As measured, Ga2O3 (C2/m) has a = 4.982, c = 13.433 Å (298 K, on the paper's own axes). With GGA-PBEsol, we obtain for monoclinic Ga₂O₃ a lattice constant a of 12.278 Å, a lattice constant b of 3.047 Å, a lattice constant c of 5.811 Å and a cell angle β of 103.72 degrees.

In the lab, Ag2CrO4 (Pnma) shows a = 10.065, b = 7.013, c = 5.538 Å (powder X-ray diffraction, on the paper's own axes). With r²SCAN+D3, we obtain for Ag2CrO4 in Pnma (remark: D3 may have made this false) a lattice constant a of 9.969 Å, a lattice constant b of 6.919 Å and a lattice constant c of 5.452 Å.

When CaIrO3 (Cmcm) is measured, a = 3.143, b = 9.882, c = 7.302 Å (diffraction, on the paper's own axes). Calculations on post-perovskite CaIrO₃ with r²SCAN+D3 yield a lattice constant a of 3.162 Å, a lattice constant b of 9.728 Å and a lattice constant c of 7.269 Å.

When LuCo3B2 (P6/mmm) is measured, a = 4.959, c = 3.035 Å (298 K). With GGA-PBE, we obtain for LuCo3B2 in P6/mmm a lattice constant a of 4.949 Å and a lattice constant c of 3.010 Å.